Calculated properties

Calculations on rhombohedral MgCdSc4O2 (R-3m) (2/2 superlattice) with DFT-r2SCAN yield an average volume per atom of 16.9 A^3/atom.

Calculations on rhombohedral CsNiS2 (R-3m) with DFT-PBEsol yield an average volume per atom of 20.8 A^3/atom.

Calculations on tetragonal SnGeSi6 (I-4) (1/1 superlattice) with SCAN yield an average volume per atom of 21.9 A^3/atom.

Calculations on orthorhombic Zr2Ir4SnSi (Amm2) (1/1 superlattice) with DFT-PBEsol yield a formation energy per atom of -0.67 eV per atom.

With DFT-HSE06, we obtain for orthorhombic Ti2Pb (Cmcm) a near-Fermi-level density of states (DOS, window half-width ≈ 0.4 eV) of 0.793 states/eV per atom.

With DFT-r2SCAN, we obtain for trigonal Ca2Ni3CuSiGe (P3m1) (1/1 superlattice) a formation energy per atom of -0.45 eV per atom.

Calculations on orthorhombic Pt2Pd2Ni2AlGa (Pmmm) (2/2 superlattice) with DFT-PBEsol yield a mean Al–neighbor distance (12 nearest neighbors) of 2.659 Å.

With DFT-HSE06, we obtain for monoclinic Ni4In3Sn3 (P2/m) (1/1 superlattice) an average volume per atom of 17.8 A^3/atom.

Calculations on orthorhombic MoNi3Cu2Pd2 (Pmm2) (1/1 superlattice) with DFT-r2SCAN yield a density of 10.16 g/cc, a mean nearest-neighbour (NN) spacing of 2.533 Å, a lattice parameter a of 3.695 Å, a cell length b of 3.727 Å, a cell length c of 7.262 Å and a mean Cu–neighbor distance (12 nearest neighbors) of 2.583 Å.

With DFT-HSE06, we obtain for BaCaO4 (Cmmm) (1 + 1 superlattice) a density of 4.570 g/cc, a mean nearest-neighbour (NN) spacing of 1.862 Å, a lattice parameter a of 5.100 Å, a cell length b of 6.746 Å, a cell length c of 5.099 Å and a mean Ba–neighbor distance (10 nearest neighbors) of 2.651 Å.

With DFT-PBEsol, we obtain for trigonal BaSrAu2As2 (P-3m1) (1/1 superlattice) an elastic-constant Debye temperature TD of 233.9 K.

Calculations on trigonal Ga2AlBP3Sb (P3m1) (2/2 superlattice) with MACE-MPA-0 (machine-learned potential) yield a formation energy per atom of -0.10 eV per atom.

With DD-RSH-CAM, we obtain for KScO2 (P63/mmc) a median of the energy distribution of optical transitions of 12.03 eV.

With DFT-HSE06, we obtain for tetragonal CaMgPb2P4 (I-4) (1/1 superlattice) a formation energy per atom of -0.21 eV per atom.

With DFT-PBEsol, we obtain for trigonal PdCuIn2Bi (P3m1) an average volume per atom of 21.0 A^3/atom.

With PET-OMat-S (machine-learned potential), we obtain for CoNiFeCu (Pmn21) (2 + 2 superlattice) an average volume per atom of 11.3 A^3/atom.

Calculations on RbGaS2 (Ama2) with DFT-r2SCAN (remark: doubtful) yield a harmonic mean of the directional hole effective masses of 1.894 m_e.

Calculations on tetragonal MgCdAt4 (I-4) (1/1 superlattice) with MN15-L yield a computed band gap of 2.24 eV.

With PET-OMat-S (machine-learned potential), we obtain for LaYMnRh2 (Pmmn) (2 + 2 superlattice) a formation energy per atom of -0.54 eV per atom.

Calculations on trigonal Mg2Ag3Hg (P-3m1) with DFT-PBEsol yield an average volume per atom of 17.8 A^3/atom.

Calculations on cubic CaZrO3 with MACE-MPA-0 (machine-learned potential) yield an average volume per atom of 14.4 A^3/atom. Measurements on CaZrO3 (Pm-3m) find a volume of 12.99 Å³/atom (diffraction).

With PET-OMat-S (machine-learned potential), we obtain for orthorhombic La2Co2NiPt (Pmma) (1/1 superlattice) a Hill shear modulus of 27.38 GPa, a Young's modulus (Voigt–Reuss–Hill average) of 74.52 GPa, a ν_VRH of 0.361, a polycrystalline longitudinal sound velocity of 3.764 km/s, a vt (polycrystal) of 1.756 km/s and an elastic-constant Debye temperature TD of 216.0 K.

Calculations on scheelite-type BaWO4 (I4_1/a) with DFT-PBEsol yield an average volume per atom of 16.6 A^3/atom.

Calculations on tetragonal V6PdPt (P-4m2) (2/2 superlattice) with DFT-HSE06 yield an average volume per atom of 13.5 A^3/atom.